Crystal & Space group & Functional & Remark & Formation energy [eV/atom] & experiment \\
\hline
NiAs-type VP & - & MACE-MPA-0 (machine-learned potential) & - & -0.8 & formation enthalpy = -255.2 kJ/mol, or -1.322 eV/atom (298 K, relative to red phosphorus) \\
Pb2BiTaO6 & Pmm2 & r2SCAN+rVV10 & doubtful: it includes the strain energy of another functional's geometry & -1.9 & - \\
trigonal Cd$_{4}$S$_{2}$SeTe & P3m1 & PET-MAD-S 1.6 (machine-learned potential) & - & -0.7 & - \\
trigonal Cu$_{6}$TeSe$_{5}$ & P3m1 & LDA & doubtful: it includes the strain energy of another functional's geometry & 0.1 & - \\
hexagonal bismuth antimonide (BiSb) & P6$_{3}$mc & LDA & - & 0.2 & - \\
ZrTiN2 & R-3m & LDA & - & -2.4 & - \\
tetragonal SnSb$_{2}$Te$_{4}$ & I-4m2 & r2SCAN & - & -0.1 & SnSb2Te4 (R-3m): formation enthalpy = -143.6 kJ/mol (powder, 298 K, EMF of concentration cells) \\
cubic HfSrO$_{3}$ & - & r2SCAN & doubtful & -3.7 & HfSrO3 (Pnma): formation enthalpy = -426.26 kcal/mol, or -3.6969 eV/atom (298 K) \\
CoNiSn2 & P-3m1 & PBEsol & - & -0.2 & - \\
hexagonal YAlO3 & P63/mmc & LAK & doubtful: it includes the strain energy of another functional's geometry & -3.6 & YAlO3 (perovskite, Pnma): formation enthalpy = -3.7589 eV/atom (298 K) \\
orthorhombic niobium tungsten molybdenum silicide (NbW$_{2}$Mo$_{2}$Si$_{10}$) & Fmmm & PBE & doubtful: it includes the strain energy of another functional's geometry & -0.4 & - \\
trigonal GeZr$_{2}$O$_{6}$ & P-3m1 & MACE-MPA-0 (machine-learned potential) & - & -2.7 & - \\
ZrTi3Si3Ge & Pm & rSCAN & doubtful: it includes the strain energy of another functional's geometry & -0.8 & - \\
trigonal CdMgSSe & P3m1 & MACE-MPA-0 (machine-learned potential) & - & -1.0 & - \\
tetragonal lead cadmium oxide (PbCdO$_{2}$) & P4/nmm & rev-vdW-DF2 & - & -1.1 & - \\
monoclinic Au-In compound AuIn$_{4}$ & C2/m & PBEsol & - & -0.1 & - \\